First-principles data

GAM gives CHfOZr [R3m] an atomic volume of 12.7 Å³/atom.
HSE06+D3(BJ) gives BrI [P2₁/c] (at 2 GPa) (remark: doubtful: it relaxed to a cell whose proportions differ from the given one's by over 8%) an atomic volume of 31.8 Å³/atom.
PET-OMat-S (machine-learned potential) gives GeLaRu₂Si [I4mm] an atomic volume of 18.5 Å³/atom.
PET-OMat-S (machine-learned potential) gives AgAl₂LiSe₄ [I-42m] an atomic volume of 24.3 Å³/atom.
r2SCAN predicts that AlInNb₂O₈ [P2] has an atomic volume of 11.1 Å³/atom.
PBEsol predicts that Cl₂Cu₃IN [Pm] has an atomic volume of 19.5 Å³/atom.
Measurements on unstrained Na (Im-3m) find a volume of 37.98 Å³/atom (78 K, diffraction). EAM (force field) predicts that bcc Na (under biaxial strain of -1.5% in the (111) plane) has an atomic volume of 38.6 Å³/atom.
Experimentally, GeHfO4 (I41/a) has a volume of 10.34 Å³/atom (diffraction). SevenNet-0 (machine-learned potential) gives GeHfO₄ [Cmmm] an atomic volume of 11.2 Å³/atom.
r2SCAN predicts that RhAl [Cmme] has an atomic volume of 13.8 Å³/atom.
PBEsol gives LaPdSiZn₂ [Imm2] an atomic volume of 18.3 Å³/atom.
SevenNet-l3i5 (machine-learned potential) predicts that AsAuCa [Cmcm] has an atomic volume of 23.1 Å³/atom.
GFN1-xTB (tight binding) gives As₃Ga₂In₂Sb [P3m1] (under biaxial strain of -0.5% in the (0001) plane) an atomic volume of 26.4 Å³/atom.
PBEsol predicts that Br₂IRb [R-3m] has an atomic volume of 36.5 Å³/atom.
HSE06 gives Ag₂SiTe₄Zn [I-42m] an atomic volume of 30.2 Å³/atom.
r2SCAN predicts that Ge₄MgO₉ [C2] has an atomic volume of 11.5 Å³/atom.
Measurements on MoO3 (Pnma) find a volume of 12.68 Å³/atom (293 K, diffraction). MACE-MPA-0 (machine-learned potential) predicts that α-MoO₃ [Pnma] (remark: doubtful) has an atomic volume of 14.3 Å³/atom.